Calculations on calcium ferrite-type CaAl2O4 with r²SCAN0 yield a static dielectric constant of 10.6.
With r²SCANh, we obtain for monoclinic VSbO5 (Cc) a static dielectric constant of 14.1.
Calculations on hexagonal Ba4Nb2O9 (P63/m) with r²SCANh yield a static dielectric constant of 17.4.
Calculations on chalcopyrite copper gallium disulfide with r²SCAN yield a static dielectric constant of 9.7. In the lab, it shows a static permittivity of 7.6.
With r²SCANh, we obtain for LiNbO3-type ZnTiO3 (R3c) a static dielectric constant of 32.5. As measured, ZnTiO3 (ilmenite, R-3) has a static permittivity of 19 (ceramic, microwave, 10 GHz).
Calculations on β-cadmium(II) hydroxide with r²SCAN+D4 yield a static dielectric constant of 7.5.
Calculations on LuAsO4 (I41/amd) with HSE yield a static dielectric constant of 9.4.
With r²SCAN, we obtain for orthorhombic AlSiCN (Pmn21) a static dielectric constant of 9.5.
With r²SCAN+rVV10, we obtain for tetragonal ordered Cd0.5Zn0.5Te (I-42d) a static dielectric constant of 10.5.
Calculations on Na5Mg3Sb2O10 (P1) with r²SCAN+U yield a static dielectric constant of 11.1.
Calculations on 1:2 ordered perovskite barium calcium niobate with r²SCANh yield a static dielectric constant of 71.0. In the lab, it shows a static permittivity of 43 (powder, microwave dielectric measurement).
Calculations on Ta3O7F (Cmm2) with r²SCANh yield a static dielectric constant of 50.4.
With r²SCANh, we obtain for cubic ScRhTe (F-43m) a static dielectric constant of 18.7.
Calculations on Mg3MnS4 (P-43m) with r²SCAN, with HSE06's ε∞ yield a static dielectric constant of 6.5.
Calculations on β-VTeO4 with r²SCAN+U, with HSE06's ε∞ yield a static dielectric constant of 11.0.
Calculations on orthorhombic W2As2O9 (Cmce) with r²SCANh yield a static dielectric constant of 14.4.
Calculations on orthorhombic LaRhO3 (lanthanum rhodate) (Pnma) with r²SCANh yield a static dielectric constant of 18.3.
Calculations on orthorhombic Sr2MgP2 (Cmc21) with HSEsol yield a static dielectric constant of 13.5.
Calculations on cubic Ag2MoO4 (silver(I) molybdate) (Fd-3m) with r²SCAN yield a static dielectric constant of 10.0. As measured, it has a static permittivity of 8.08 (ceramic, microwave frequency, sintered at 450 °C).
With r²SCAN0, we obtain for cubic Y3InO6 (Ia-3) a static dielectric constant of 11.1.
With r²SCAN+rVV10, we obtain for tetragonal TaBO4 (tantalum borate) (I41/amd) a static dielectric constant of 14.1.
With HSE, we obtain for rhombohedral SrAl2As2O7 (R32) a static dielectric constant of 6.9.
Calculations on DyInO3 (P63cm) with r²SCAN+rVV10 yield a static dielectric constant of 12.5.
With HSEsol, we obtain for CdAlSbTe (Pmn21) a static dielectric constant of 10.8.